First-principles data

TiAu2 (space group I4/mmm) by HSE -> mean atomic volume 17.0 Å³ per atom; vs lab value: volume 16.74 Å³/atom (diffraction)
InGaAl4P6 (space group P3m1, No. 156) by HSE -> calculated band-gap energy 1.82 eV
Be2Zn2TeSe3 (space group Pm, No. 6), ε_biax = +2% in the (100) plane by LDA -> calculated smallest direct gap 1.214 eV
Ga4AsSb3 (space group R3m, No. 160) by GGA-PBEsol -> DOS near E_F (about ±0.2 eV) 0.037 states/eV per atom
TiPdIrAu (space group I-4m2, No. 119) by r²SCAN -> minimum optical phonon frequency ω_min at the Γ point (imaginary modes negative) 107.7 cm-1, phonon contribution to the basal-plane electrical resistivity at room temperature 22.20 μΩ-cm, phonon-limited resistivity along the c axis at room temperature 11.33 μΩ-cm, λ_ep 0.287, electron mean free path (EMFP) at room temperature 8.912 nm
B4P2AsSb (space group Amm2), at 5 GPa by AM05 -> mean atomic volume 13.0 Å³ per atom
CsLaIn2I6 (space group R3, No. 146) by LDA -> minimum optical phonon frequency ω_min at the Γ point (imaginary modes negative) 22.91 cm-1
Ga2AlPSb2 (space group P3m1, No. 156), +0.75% strain applied along the [1-100] axis by r²SCAN -> calculated band-gap energy 0.00 eV
CaCdV2O7 (space group C2, No. 5) by GGA-PBEsol -> compression modulus 84 GPa
zinc silicon nitride (space group I-42d, No. 122) by r²SCAN -> reciprocal of the direction-averaged inverse hole effective mass 1.183 m_0
Sr2MgZr3N6 (space group C2/m, No. 12) by r²SCAN (remark: doubtful: the cell and its end members may not have kept one structure) -> energy of mixing ΔE_mix (reference states: SrZrN2 and MgZrN2, both in space group R-3m) 73.62 meV per atom
MoSi2-type Au2Al (space group I4/mmm, No. 139), ε_biax = +1% in the (110) plane by EAM (force field) -> minimum optical phonon frequency ω_min at the Γ point (imaginary modes negative) 89.34 cm-1
Ba2GaNbO6 (space group Fm-3m, No. 225), ε_biax = -1.5% in the (111) plane by HISS -> calculated smallest direct gap 5.575 eV
CaNi4O8 (space group R-3m, No. 166) by PET-OMat-S (machine-learned potential) -> mean atomic volume 12.1 Å³ per atom
Nb3Cu2 (space group I4/mmm) by r²SCAN -> DOS near E_F (about ±0.2 eV) 0.586 states/eV per atom, free-carrier plasma energy averaged over all directions 4.974 eV, ħω_p,ab 5.239 eV, bulk resistivity × MFP, directional mean 10.42 10⁻¹⁶ Ω m², (ρλ)_ab 9.027 10⁻¹⁶ Ω m², ρ_0 × λ (∥ c) 15.07 10⁻¹⁶ Ω m²
CaCd2GeSi (space group I4mm, No. 107) by HSE -> DOS near E_F (about ±0.2 eV) 0.329 states/eV per atom